Within r²SCAN, TaPt2 [Cmcm] is found to have a V/N of 16.1 Å3/atom. In experiments on TaPt2 (Cmcm), the volume is 15.90 Å³/atom (diffraction).
NaFe3O5 [Pnnm] was studied in r2SCAN+U, where its K0 equals 133 GPa.
Within r²SCAN, zeta-Mn2N is found to have a shear modulus G of 86 GPa and a Young's modulus of 205 GPa.
Within r²SCAN, the (210) surface of BaPtGe [P213] is found to have a γ_surf of 0.94 J/m².
TiRuO4 [Cmmm] was studied in r²SCAN, where its K0 equals 252 GPa.
Within PBEsol+DMFT at 600 K with U = 4 eV, paramagnetic, MgMo2O4 [Fd-3m] (u: 4.0, double counting: following, bands: pbesol, kelvin: 600) is found to have a charge gap of the paramagnetic DMFT solution of 0.54 eV, a max. long-lived local moment mz (DMFT, PM phase) of 2.53 Bohr magnetons and a largest single-axis instantaneous local moment from dynamical mean-field theory of 2.75 Bohr magnetons.
Within r2SCAN+DMFT at 600 K with a fixed double counting, L21 Co2FeIn is found to have a magnetic-ion contribution to the states at the poorer edge of the DMFT gap (0 if there is no gap or a wide band sets it) of 0.00 % and a DMFT lasting moment m averaged over the Fe sites of 2.68 Bohr magnetons.
Within r²SCAN, YCu [Cmcm] is found to have a magnetic moment of 0.00 μB per atom.
Within PBEsol+DMFT at 600 K with a fixed double counting, paramagnetic, Co3Sn7 [Im-3m] is found to have a charge gap of the paramagnetic DMFT solution of 0.0 eV, a DMFT mass enhancement 1/Z of 1.21, a DMFT Sommerfeld coefficient per mole of formula units of 13.8 mJ/(mol K²), a DMFT local moment μ_loc (instantaneous) of 1.378 Bohr magnetons and a DMFT local moment m_loc on long timescales of 0.10 Bohr magnetons.
the Mn3Al2B2 (010) surface [Cmmm] was studied in r²SCAN, where its γ_surf equals 1.80 J/m².
Na2ZnSi2O6 [Fdd2] was studied in r²SCAN, where its ρ equals 3.11 g/cm³, its formation energy ΔEcp relative to the most competing phases equals -3 meV atom⁻¹ and its cohesive energy Ec equals 5.27 eV atom⁻¹. Measurements on it find a density of 3.1 g/cm³ (zinc chkalovite).
ordered Mg0.5Cd0.5Se [P-4m2] was studied in r2SCAN+rVV10, where its V/N equals 27.1 Å3/atom.